First-principles data

At the DFT-PBE level, SbBN2 [P3m1, trigonal] shows a N(E) within ~0.2 eV of EF of 0.227 states/eV per atom and an average band velocity magnitude at EF of 4.628 10⁵ m/s. According to DFT-PBEsol, MoCuCo2 [P4/mmm] has a N(E) within ~0.2 eV of EF of 1.123 states/eV per atom and an average band velocity magnitude at EF of 2.584 10⁵ m/s. At the BLYP level, PtNiCu2Al4 [Pmm2, orthorhombic] shows a N(E) within ~0.2 eV of EF of 0.245 states/eV per atom. According to PW91, face-centered cubic niobium has a N(E) within ~0.2 eV of EF of 1.543 states/eV per atom and an average band velocity magnitude at EF of 4.866 10⁵ m/s. At the LDA (VWN) level, NbVCSi [P4/mmm, tetragonal] shows a N(E) within ~0.2 eV of EF of 0.670 states/eV per atom and an average band velocity magnitude at EF of 4.279 10⁵ m/s. At the DFT (r2SCAN) level, MoIr [R-3m, rhombohedral] (+4.5% (0001) biaxial strain) shows a N(E) within ~0.2 eV of EF of 0.847 states/eV per atom, an average band velocity magnitude at EF of 6.047 10⁵ m/s, an E_strained − E_unstrained of 110.8 meV/atom and a direction-averaged in-plane stress σip (positive for tension) of 24.30 GPa. According to DFT-PBE, Ni5Al3 [Cmmm] has a N(E) within ~0.2 eV of EF of 0.470 states/eV per atom. According to DFT (r2SCAN), WPtS2Se2 [P2/m, monoclinic] has a N(E) within ~0.2 eV of EF of 0.516 states/eV per atom. At the PBE+D3(BJ) level, BiVO2Se2 [P-6m2, hexagonal] (remark: doubtful) shows a N(E) within ~0.2 eV of EF of 0.565 states/eV per atom. At the DFT-PBEsol level, L12-ordered NiPd3 (same cell size and shape as Al3Ni) shows a N(E) within ~0.2 eV of EF of 1.780 states/eV per atom, a spin polarisation in the vicinity of the Fermi level of -54.50 % and a maximum atom-resolved spin moment of 0.835 Bohr magnetons. According to DFT (r2SCAN), VWO5 [Amm2, orthorhombic] has a N(E) within ~0.2 eV of EF of 0.212 states/eV per atom, a spin polarisation in the vicinity of the Fermi level of 84.85 % and a maximum atom-resolved spin moment of 0.915 Bohr magnetons. At the revPBE+D3(BJ) level, CaTl2Si2 [P4mm] (+1% biaxial strain in the (110) plane, other dimensions held) (remark: doubtful) shows a N(E) within ~0.2 eV of EF of 0.260 states/eV per atom. At the DFT (LDA) level, CuZnO2 [P-4m2, tetragonal] shows a N(E) within ~0.2 eV of EF of 0.587 states/eV per atom. At the vdW-DF-cx level, platinum diselenide (PtSe2) [P-3m1, trigonal] (same cell size and shape as PtS2) shows a N(E) within ~0.2 eV of EF of 0.286 states/eV per atom. According to DFT-PBEsol, LaZn2 [P6/mmm] (+1.5% shear strain between [1-100] and [0001]) has a N(E) within ~0.2 eV of EF of 0.825 states/eV per atom, an average band velocity magnitude at EF of 4.035 10⁵ m/s, an E_strained − E_unstrained of 0.312 meV/atom and a shearing stress (τ) of 0.335 GPa. At the PBE+D3(BJ) level, Ag2CuSn [C2/m, monoclinic] (under 0.5 GPa) shows a N(E) within ~0.2 eV of EF of 0.264 states/eV per atom and an average band velocity magnitude at EF of 9.837 10⁵ m/s. At the DFT-PBEsol level, LaRhAs [I41md] (-1.5% uniaxial strain along [110]) shows a N(E) within ~0.2 eV of EF of 0.531 states/eV per atom, an E_strained − E_unstrained of 1.392 meV/atom and a uniaxial stress (+ tensile, − compressive) of -1.374 GPa. According to DFT (LDA), NaCl-type scandium monosulfide has a N(E) within ~0.2 eV of EF of 0.492 states/eV per atom and an average band velocity magnitude at EF of 7.656 10⁵ m/s. According to DFT (r2SCAN), NaAgO4 [P2/m, monoclinic] (remark: doubtful: the average over energy may be far from the value at the Fermi level itself, and can even change the other way) has a N(E) within ~0.2 eV of EF of 0.605 states/eV per atom. At the WC level, zirconium nitride (ZrN) [P63/mmc, hexagonal] (-3% (0001) biaxial strain) shows a N(E) within ~0.2 eV of EF of 0.296 states/eV per atom, an E_strained − E_unstrained of 40.49 meV/atom and a direction-averaged in-plane stress σip (positive for tension) of -18.66 GPa. At the RPBE level, MnFePdCo [P4mm] shows a N(E) within ~0.2 eV of EF of 0.793 states/eV per atom, an average band velocity magnitude at EF of 2.788 10⁵ m/s, a spin polarisation in the vicinity of the Fermi level of -62.04 % and a maximum atom-resolved spin moment of 3.654 Bohr magnetons. At the DFT-PBEsol level, PbSi3CGe3 [Pmm2, orthorhombic] (-1% (100) biaxial strain) shows a N(E) within ~0.2 eV of EF of 0.227 states/eV per atom, an E_strained − E_unstrained of 2.103 meV/atom and a direction-averaged in-plane stress σip (positive for tension) of -1.587 GPa. At the DFT (r2SCAN) level, Mg2AsH [P4/mmm, tetragonal] shows a N(E) within ~0.2 eV of EF of 0.029 states/eV per atom, a Hill shear modulus of 45.36 GPa, a modulus of elasticity (Hill average) of 110.3 GPa, an elastic constant C11 of 125.5 GPa, an elastic constant C12 of 50.75 GPa and an elastic constant C13 of 12.84 GPa. According to DFT-PBEsol, Ti3VAl2C2 [P3m1, trigonal] (+2% biaxial strain in (0001), no Poisson relaxation) has a N(E) within ~0.2 eV of EF of 0.462 states/eV per atom, an E_strained − E_unstrained of 11.29 meV/atom and a direction-averaged in-plane stress σip (positive for tension) of 6.651 GPa. At the DFT-PBE level, Nb2AlC MAX phase [P63/mmc, hexagonal] (-0.75% (0001) biaxial strain) shows a N(E) within ~0.2 eV of EF of 0.403 states/eV per atom, an E_strained − E_unstrained of 1.738 meV/atom and a direction-averaged in-plane stress σip (positive for tension) of -2.421 GPa. According to DFT (LDA), CdI2-type FeBr2 [P-3m1] (on the lattice of CoBr2) has a N(E) within ~0.2 eV of EF of 1.271 states/eV per atom, an average band velocity magnitude at EF of 0.823 10⁵ m/s, a spin polarisation in the vicinity of the Fermi level of -100 % and a maximum atom-resolved spin moment of 3.328 Bohr magnetons. As measured, unstrained FeBr2 (CdI2-type, P-3m1) has an ordered moment of 4.4 μB (for Fe). At the DFT-PBE level, Mg4CuO5 [R-3m] shows a N(E) within ~0.2 eV of EF of 0.422 states/eV per atom, a spin polarisation in the vicinity of the Fermi level of -100 % and a maximum atom-resolved spin moment of 0.622 Bohr magnetons. At the DFT-PBEsol level, L12 TaCo3 [Pm-3m, cubic] shows a N(E) within ~0.2 eV of EF of 0.969 states/eV per atom and an average band velocity magnitude at EF of 2.585 10⁵ m/s. At the DFT (LDA) level, SrNbO3 [P4/mbm, tetragonal] (same cell size and shape as SrRuO3) shows a N(E) within ~0.2 eV of EF of 0.229 states/eV per atom. At the DFT-PBE level, CeAsS [P4/nmm] shows a N(E) within ~0.2 eV of EF of 1.790 states/eV per atom, a spin polarisation in the vicinity of the Fermi level of 82.27 % and a maximum atom-resolved spin moment of 0.631 Bohr magnetons. According to rSCAN, CuBi [R-3m, rhombohedral] has a N(E) within ~0.2 eV of EF of 0.452 states/eV per atom and an average band velocity magnitude at EF of 12.28 10⁵ m/s. According to DFT-PBEsol, TiCrC2 [R-3m, rhombohedral] (+1.6% biaxial strain in (11-20), no Poisson relaxation) has a N(E) within ~0.2 eV of EF of 0.495 states/eV per atom, an average band velocity magnitude at EF of 2.760 10⁵ m/s, an E_strained − E_unstrained of 9.932 meV/atom and a direction-averaged in-plane stress σip (positive for tension) of 11.16 GPa.